{"compound": "CuC2NH2Br", "space_group": "P-1", "system": "biaxially strained by +2.4% in the (010) plane", "method": "rVV10", "remark": "without LO-TO splitting", "top zone-centre optical mode [cm⁻¹]": 3108}
{"compound": "D022 WNi3", "method": "MACE-MPA-0 (machine-learned potential)", "remark": "without LO-TO splitting", "top zone-centre optical mode [cm⁻¹]": 238}
{"compound": "InGaAs2", "space_group": "R3m", "method": "r²SCAN", "remark": "without LO-TO splitting", "top zone-centre optical mode [cm⁻¹]": 261}
{"compound": "CaCu4In", "space_group": "F-43m", "system": "+0.75% [001] uniaxial strain", "method": "PET-OMat-S (machine-learned potential)", "remark": "without LO-TO splitting", "top zone-centre optical mode [cm⁻¹]": 241}
{"compound": "Ni2CuSn", "space_group": "I-4m2", "method": "PBEsol", "remark": "without LO-TO splitting", "top zone-centre optical mode [cm⁻¹]": 242}
{"compound": "Cu3AgCl4", "space_group": "I-42m", "method": "HSEsol", "remark": "without LO-TO splitting", "top zone-centre optical mode [cm⁻¹]": 245}
{"compound": "Cu3Au-type MnNi3", "system": "+1% [110] uniaxial strain", "method": "r²SCAN", "remark": "without LO-TO splitting", "top zone-centre optical mode [cm⁻¹]": 298}
{"compound": "Sc2H2ClBr3", "space_group": "P3m1", "method": "r²SCAN+D3(BJ)", "remark": "without LO-TO splitting", "top zone-centre optical mode [cm⁻¹]": 1118}
{"compound": "hcp aluminum", "system": "+1.6% [0001] uniaxial strain", "method": "EAM (force field)", "remark": "without LO-TO splitting", "top zone-centre optical mode [cm⁻¹]": 278}
{"compound": "cesium lead bromide", "space_group": "R-3c", "system": "biaxially strained by +3% in the (0001) plane", "method": "MACE-MPA-0+D3(BJ) (machine-learned potential)", "remark": "without LO-TO splitting", "top zone-centre optical mode [cm⁻¹]": 146}
{"compound": "Ti4MoWC4", "space_group": "Pm", "system": "biaxially strained by +0.75% in the (001) plane", "method": "PBEsol", "remark": "without LO-TO splitting", "top zone-centre optical mode [cm⁻¹]": 699}
{"compound": "SrIn4", "space_group": "I4/mmm", "system": "at the lattice parameters of KIn4", "method": "PBEsol", "remark": "without LO-TO splitting", "top zone-centre optical mode [cm⁻¹]": 155}
{"compound": "zinc-blende GaSb", "space_group": "F-43m", "system": "+6.75% shear strain between [110] and [001]", "method": "BLYP", "remark": "without LO-TO splitting", "top zone-centre optical mode [cm⁻¹]": 199, "experimental value": "GaSb (F-43m): highest zone-centre phonon = 226 cm⁻¹ (by Raman scattering, on a bulk sample)"}
{"compound": "TaTiW6", "space_group": "P4/mmm", "method": "PBEsol", "remark": "without LO-TO splitting", "top zone-centre optical mode [cm⁻¹]": 305}
{"compound": "LaYCo", "space_group": "Immm", "system": "+1.6% uniaxial strain along [100], other dimensions held", "method": "PBEsol", "remark": "without LO-TO splitting", "top zone-centre optical mode [cm⁻¹]": 185}
{"compound": "NiAgIn4", "space_group": "P4/mmm", "method": "LDA", "remark": "without LO-TO splitting", "top zone-centre optical mode [cm⁻¹]": 198}
{"compound": "Sc3RhAl3Si2", "space_group": "P-62m", "method": "PBEsol", "remark": "without LO-TO splitting", "top zone-centre optical mode [cm⁻¹]": 387}
{"compound": "cadmium sulfide", "space_group": "I4/m", "method": "CAM-B3LYP", "remark": "without LO-TO splitting", "top zone-centre optical mode [cm⁻¹]": 346, "experimental value": "CdS (F-43m): highest zone-centre phonon = 246 cm⁻¹ (film, 4.1 nm, 100 K, in situ resonant Raman)"}
{"compound": "Al3N2As", "space_group": "P3m1", "system": "at the lattice parameters of Ga3N2As", "method": "PBEsol", "remark": "without LO-TO splitting", "top zone-centre optical mode [cm⁻¹]": 707}
{"compound": "CuInCl4", "space_group": "I-4", "method": "PBEsol", "remark": "without LO-TO splitting", "top zone-centre optical mode [cm⁻¹]": 307}
{"compound": "SrPd2SnP", "space_group": "I4mm", "method": "r²SCAN", "remark": "without LO-TO splitting", "top zone-centre optical mode [cm⁻¹]": 246}
{"compound": "K2CsOBr", "space_group": "P4/mmm", "method": "r²SCAN", "remark": "without LO-TO splitting", "top zone-centre optical mode [cm⁻¹]": 226}
{"compound": "Zr3Ir6Fe2Co", "space_group": "C2/m", "method": "PBEsol", "remark": "without LO-TO splitting", "top zone-centre optical mode [cm⁻¹]": 247}
{"compound": "Pd5Ag3", "space_group": "Cmmm", "system": "+1.6% [010] uniaxial strain, lateral dimensions fixed", "method": "r²SCAN", "remark": "without LO-TO splitting", "top zone-centre optical mode [cm⁻¹]": 194}